Calculated properties

Task: estimate the DFT-PBEsol result for tetragonal NaYN (#129).
Answer: magnetic moment 0.00 μB/atom

Q: What does DFT (r2SCAN) give for tetragonal NaMg4V3O12 (#122) (temperature: 300)?
A: The lattice thermal conductivity in its best direction at 300 K by the Boltzmann equation in r2SCAN is 5.37 W/(m K), the mean lattice thermal conductivity with one isotope of each element at 300 K by the Boltzmann equation in r2SCAN is 4.83 W/(m K), the share of the heat-carrying phonons' scattering that is by four-phonon collisions at 300 K by the Boltzmann equation in r2SCAN is 5 % and the free path beyond which half of the heat is carried at 300 K by the Boltzmann equation in r2SCAN is 35.1 nm.

In experiments on NaZnSb (P4/nmm), the volume is 24.61 Å³/atom (diffraction).
Task: estimate the r²SCAN+rVV10 result for tetragonal sodium zinc antimonide (#129).
Answer: volume 23.8 Å³/atom

Experimentally, ScAlO3 (Pnma) has a volume of 9.30 Å³/atom (293 K, diffraction).
Q: What does DFT (r2SCAN) give for scandium aluminate perovskite?
A: The volume is 9.3 Å³/atom.

Task: estimate the DFT (r2SCAN) result for rhombohedral K2Hg(SO3)2 (#166).
Answer: density 2.82 g/cm³ and cohesive energy 3.74 eV/atom

Experiment gives Fe3Si (Fm-3m) a formation enthalpy of -0.2674 eV/atom (298 K, calorimetry by Sommer).
Task: estimate the DFT (r2SCAN) result for Fe3Si (Pm-3m).
Answer: formation energy -0.20 eV/atom

Q: What does DFT (r2SCAN) give for tetragonal Sc2Zr4NbIr3 (#127)?
A: The magnetic moment is 0.00 μB/atom.

In the lab, CdSiAs2 (chalcopyrite, I-42d) shows a density of 5.12 g/cm³ (from lattice constants).
Q: What does r²SCAN+rVV10 give for tetragonal cadmium silicon arsenide (#115)?
A: The density is 5.08 g/cm³, the energy above competing phases is 98 meV/atom and the cohesive energy is 3.16 eV/atom.